Calculated properties

Within HSEsol+SOC, B19 MoIr (+2% (001) biaxial strain) is found to have a density of electronic states g(E) within roughly 0.2 eV on either side of the Fermi level of 0.519 states/eV per atom, an average v_F of 6.345 10⁵ m/s, an energy difference ΔE with respect to the unstrained lattice of 26.43 meV/atom and a mean in-plane stress σ_∥ (positive = tensile) of 14.34 GPa. Within r2SCAN+D3(BJ), Ca₂Ga₃Ge (Cm, monoclinic) is found to have a density of electronic states g(E) within roughly 0.2 eV on either side of the Fermi level of 0.336 states/eV per atom. ZrIr₂Zn (P4/mmm, tetragonal) ((110) plane strained biaxially by +1.5%, remaining dimensions unchanged) was studied in DFT-r2SCAN, where its density of electronic states g(E) within roughly 0.2 eV on either side of the Fermi level equals 0.227 states/eV per atom, its average v_F equals 5.927 10⁵ m/s, its energy difference ΔE with respect to the unstrained lattice equals 10.83 meV/atom and its mean in-plane stress σ_∥ (positive = tensile) equals 7.234 GPa. ordered Mo₀.₃₇₅W₀.₆₂₅ (Cmmm, orthorhombic) (cell parameters taken from Ta₃W₅) was studied in SCAN, where its density of electronic states g(E) within roughly 0.2 eV on either side of the Fermi level equals 0.413 states/eV per atom. AlAgZn (P6̄m2, hexagonal) (cell parameters taken from MgAgZn) was studied in vdW-DF3-opt2, where its density of electronic states g(E) within roughly 0.2 eV on either side of the Fermi level equals 0.344 states/eV per atom and its average v_F equals 9.373 10⁵ m/s. TaVSiC₃ (P3m1, trigonal) was studied in SCAN+rVV10, where its density of electronic states g(E) within roughly 0.2 eV on either side of the Fermi level equals 0.437 states/eV per atom. Within DFT-HSE06, CrMnAl (I4mm, tetragonal) is found to have a density of electronic states g(E) within roughly 0.2 eV on either side of the Fermi level of 0.413 states/eV per atom, an average v_F of 4.094 10⁵ m/s, a G_H of 147.0 GPa, a Young's modulus (Voigt–Reuss–Hill average) of 360.1 GPa, an elastic stiffness coefficient c11 of 426.0 GPa and an elastic stiffness coefficient c12 of 96.22 GPa. WMoTaC₃ (P6̄, hexagonal) was studied in DFT (LDA), where its density of electronic states g(E) within roughly 0.2 eV on either side of the Fermi level equals 0.397 states/eV per atom. Hf₂Pd (I4/mmm, tetragonal) was studied in DFT-r2SCAN, where its density of electronic states g(E) within roughly 0.2 eV on either side of the Fermi level equals 0.601 states/eV per atom and its average v_F equals 4.898 10⁵ m/s. TiNiCuAl (F4̄3m, cubic) was studied in DFT-HSE06, where its density of electronic states g(E) within roughly 0.2 eV on either side of the Fermi level equals 0.324 states/eV per atom and its average v_F equals 4.343 10⁵ m/s. Within mBEEF, ordered Hf₁.₅Zr₀.₅Pd (P4mm, tetragonal) is found to have a density of electronic states g(E) within roughly 0.2 eV on either side of the Fermi level of 0.637 states/eV per atom. Ag₂Au (I4/mmm, tetragonal) (cell parameters taken from Pd₂Au) was studied in DFT-HSE06, where its density of electronic states g(E) within roughly 0.2 eV on either side of the Fermi level equals 0.182 states/eV per atom and its average v_F equals 15.06 10⁵ m/s. Within r2SCAN-L, Sn2SSeTe2 (P3m1) (+1% biaxial strain in the (0001) plane) is found to have a density of electronic states g(E) within roughly 0.2 eV on either side of the Fermi level of 0.195 states/eV per atom. Within r2SCAN+D3(BJ), AgGaSSe (R3m) is found to have a density of electronic states g(E) within roughly 0.2 eV on either side of the Fermi level of 0.466 states/eV per atom. Ti2IrAg (P4/mmm) was studied in HISS+SOC, where its density of electronic states g(E) within roughly 0.2 eV on either side of the Fermi level equals 0.359 states/eV per atom and its average v_F equals 2.883 10⁵ m/s. Within DFT (LDA), HgCd₂SSe₂ (P3m1, trigonal) is found to have a density of electronic states g(E) within roughly 0.2 eV on either side of the Fermi level of 0.388 states/eV per atom. Within PBEsol+SOC, LaCu₂Zn₃ (P6/mmm, hexagonal) is found to have a density of electronic states g(E) within roughly 0.2 eV on either side of the Fermi level of 0.505 states/eV per atom. Within DFT-PBEsol, Co₂FeAl (Fm3̄m, cubic) (+0.75% uniaxial strain parallel to [111]) is found to have a density of electronic states g(E) within roughly 0.2 eV on either side of the Fermi level of 0.279 states/eV per atom, an average v_F of 6.014 10⁵ m/s, a spin polarisation of the electronic states near the Fermi level of 55.78 %, a maximum local spin moment of 2.735 μB, an energy difference ΔE with respect to the unstrained lattice of 0.709 meV/atom and a uniaxial stress (tension positive) of 2.679 GPa. Experimentally, CoFe0.5Al0.5 (Pm-3m) has an ordered moment of 2.68 μB (film, 10 nm, for Fe, 300 K, XMCD sum rules). Within DFT-HSE06, ZrSiC₂ (Pmn2₁, orthorhombic) is found to have a density of electronic states g(E) within roughly 0.2 eV on either side of the Fermi level of 0.122 states/eV per atom. TaRuN (P4/nmm, tetragonal) was studied in DFT-r2SCAN, where its density of electronic states g(E) within roughly 0.2 eV on either side of the Fermi level equals 0.554 states/eV per atom, its isotropically averaged Drude plasma energy equals 4.994 eV, its intraband plasma frequency ω_p (E ∥ ab) equals 5.966 eV, its c-axis Drude plasma frequency equals 1.905 eV, its direction-averaged resistivity scaling figure of merit (ρ_0λ) equals 11.32 10⁻¹⁶ Ω m² and its (ρλ)_ab equals 8.251 10⁻¹⁶ Ω m². Hf4AlC2Te (P-6m2) was studied in DFT (LDA), where its density of electronic states g(E) within roughly 0.2 eV on either side of the Fermi level equals 0.205 states/eV per atom. Within DFT-r2SCAN, SrFe₂F₆ (P3̄1m, trigonal) is found to have a density of electronic states g(E) within roughly 0.2 eV on either side of the Fermi level of 0.835 states/eV per atom, a spin polarisation of the electronic states near the Fermi level of -100 % and a maximum local spin moment of 3.617 μB. AuGe₂SiP₄ (Fmm2, orthorhombic) was studied in MS2 (remark: doubtful: the cell's symmetry or starting geometry may have kept it from a lower structure), where its density of electronic states g(E) within roughly 0.2 eV on either side of the Fermi level equals 0.301 states/eV per atom. BaCaIr₂Ge₆ (Amm2, orthorhombic) was studied in DFT-HSE06, where its density of electronic states g(E) within roughly 0.2 eV on either side of the Fermi level equals 0.312 states/eV per atom. Within DFT-r2SCAN, BaCaAu₂Ag₂ (P3̄m1, trigonal) (at 2 GPa) is found to have a density of electronic states g(E) within roughly 0.2 eV on either side of the Fermi level of 0.286 states/eV per atom. K2HfRuO6 (Fm-3m) (on the lattice of K2NbRuO6) was studied in BLYP, where its density of electronic states g(E) within roughly 0.2 eV on either side of the Fermi level equals 0.483 states/eV per atom. A15 Cr₃Ge was studied in WC, where its density of electronic states g(E) within roughly 0.2 eV on either side of the Fermi level equals 0.767 states/eV per atom. Within HSEsol+SOC, delafossite PdCoO2 (R-3m) (+1.6% biaxial strain in the (10-10) plane) is found to have a density of electronic states g(E) within roughly 0.2 eV on either side of the Fermi level of 0.077 states/eV per atom, an energy difference ΔE with respect to the unstrained lattice of 9.041 meV/atom and a mean in-plane stress σ_∥ (positive = tensile) of 8.960 GPa. Within AM05, MoNiCu (I4mm, tetragonal) is found to have a density of electronic states g(E) within roughly 0.2 eV on either side of the Fermi level of 0.669 states/eV per atom and an average v_F of 4.495 10⁵ m/s. TiCu₂Al (Fm3̄m, cubic) ((001) plane strained biaxially by +1.6%, remaining dimensions unchanged) was studied in DFT-r2SCAN, where its density of electronic states g(E) within roughly 0.2 eV on either side of the Fermi level equals 0.411 states/eV per atom, its average v_F equals 5.177 10⁵ m/s, its energy difference ΔE with respect to the unstrained lattice equals 6.386 meV/atom and its mean in-plane stress σ_∥ (positive = tensile) equals 4.667 GPa. Within DFT-r2SCAN, Cd₂SnS₂Te (P3m1, trigonal) is found to have a density of electronic states g(E) within roughly 0.2 eV on either side of the Fermi level of 0.084 states/eV per atom. Ti₃NbC₂N₂ (Cmmm, orthorhombic) was studied in DFT-HSE06, where its density of electronic states g(E) within roughly 0.2 eV on either side of the Fermi level equals 0.286 states/eV per atom.